Computed values

rhombohedral BaNb3O6 (space group R3m, rhombohedral), +0.5% [0001] uniaxial strain | PET-OMat-S (machine-learned potential) | atomic volume: 13 Å3/atom [lab value: unstrained BaNb3O6 (R3m): volume 13.19 Å³/atom (diffraction)]
InP, +2% [111] uniaxial strain | PBE+D3(BJ) (remark: without LO-TO splitting) | highest optical phonon frequency at Γ: 296 cm⁻¹ [lab value: unstrained InP (zincblende, F-43m): highest zone-centre phonon 308.2 cm⁻¹ (4.2 K, quoted from earlier work)]
GaAlNP (space group Pmm2), -1% biaxial strain in the (001) plane | DFT (PBEsol) (remark: doubtful) | density of states within about 0.2 eV of the Fermi energy: 0.064 states/eV per atom
trigonal CaO8Sc2Si2 (space group P-3c1, trigonal) | vdW-DF-cx | CBM effective mass: 0.52 m₀
Ti2IrNiSi2 (space group Pmn21), +3% biaxial strain in the (100) plane | r2SCAN meta-GGA | density of states within about 0.4 eV of the Fermi energy: 0.621 states/eV per atom | strain energy: 21.79 meV/atom | mean in-plane stress σ∥ (positive = tensile): 8.069 GPa
FeP (space group P63/mmc) | MACE-MPA-0 (machine-learned potential) (remark: doubtful: it relaxed to a cell whose proportions differ from the given one's by over 8%) | formation energy per atom: -0.4 eV atom⁻¹ [lab value: FeP (Pnma): formation enthalpy -28 kcal/mol (298 K)]
rhombohedral Ge4Se3Te (space group R3m, rhombohedral), pressurized to 4 GPa | DFT-LDA | atomic volume: 21 Å3/atom
CoNiGeSi (space group Pmmm) | DFT (PBEsol) | distance from Ge to its farthest first-shell neighbor: 2.462 angstrom
orthorhombic AlGa3Sb4 (space group Amm2, orthorhombic) | PBE0@PBE | theoretical band-gap energy: 1.7 eV
monoclinic Ag2MnO8Se2 (space group C2/c, monoclinic) | PBE+U | maximum spin magnetic moment on a single atom: 4.630 μ_B
alpha-cristobalite GeO2 (space group P41212), +2% biaxial strain in the (001) plane | HSEsol | theoretical band-gap energy: 4.8 eV [lab value: unstrained GeO2 (rutile, P42/mnm): band gap 4.6 eV]
tetragonal MgO2Sn (space group P4/mmm, tetragonal), same cell size and shape as MgCoO2 | DFT (PBEsol) | average nearest-neighbour interatomic distance: 1.957 angstrom | average Sn-site bond length (4 nearest neighbors): 1.837 angstrom
NbSi5C3Ge3 (space group P3m1) | rev-vdW-DF2 | density of states within about 0.4 eV of the Fermi energy: 0.304 states/eV per atom
fluorite CaF2, +3% [001] uniaxial strain | r²SCAN+D3(BJ) | atomic volume: 14 Å3/atom [lab value: unstrained CaF2 (Fm-3m): volume 13.59 Å³/atom (diffraction)]
orthorhombic Al4Co3Cu2Ti3 (space group C222, orthorhombic) | MACE-MPA-0 (machine-learned potential) | formation energy per atom: -0.2 eV atom⁻¹
hexagonal ReTe4Ti (space group P-6m2, hexagonal), pressurized to 1.5 GPa | rev-vdW-DF2 | theoretical band-gap energy: 0.0 eV
monoclinic Co2NiPtSi4 (space group Pm, monoclinic) | DFT (PBEsol) (remark: without LO-TO splitting) | highest optical phonon frequency at Γ: 459 cm⁻¹
SiGe (space group Pmm2) | MACE-MPA-0 (machine-learned potential) | formation energy per atom: 0.0 eV atom⁻¹
monoclinic Ge11Si4Sn (space group Pm, monoclinic), (010) biaxial strain, ε = -1% | r2SCAN meta-GGA | theoretical band-gap energy: 0.2 eV
orthorhombic AsBiGa3P (space group Imm2, orthorhombic) | MACE-MPA-0 (machine-learned potential) | atomic volume: 25 Å3/atom
monoclinic Pt3Se8Sn (space group C2/m, monoclinic) | rev-vdW-DF2 | density of states within about 0.4 eV of the Fermi energy: 0.212 states/eV per atom
α-Ti | PBEsol+SOC | density of states within about 0.2 eV of the Fermi energy: 1.103 states/eV per atom | mean carrier speed at the Fermi energy: 2.684 10⁵ m/s
orthorhombic F2HP (space group P2_12_12_1, orthorhombic), ε_biax = -2.25% in the (001) plane, all other strains zero | r²SCAN+D3(BJ) | harmonic mean of the directional hole effective masses: 0.982 m₀ | strain energy: 2.765 meV/atom | mean in-plane stress σ∥ (positive = tensile): -0.908 GPa
tetragonal Ni2P2Th (space group P4/nmm, tetragonal), (100) biaxial strain, ε = +2.25% | r2SCAN meta-GGA | density of states within about 0.2 eV of the Fermi energy: 0.415 states/eV per atom | strain energy: 11.12 meV/atom | mean in-plane stress σ∥ (positive = tensile): 5.102 GPa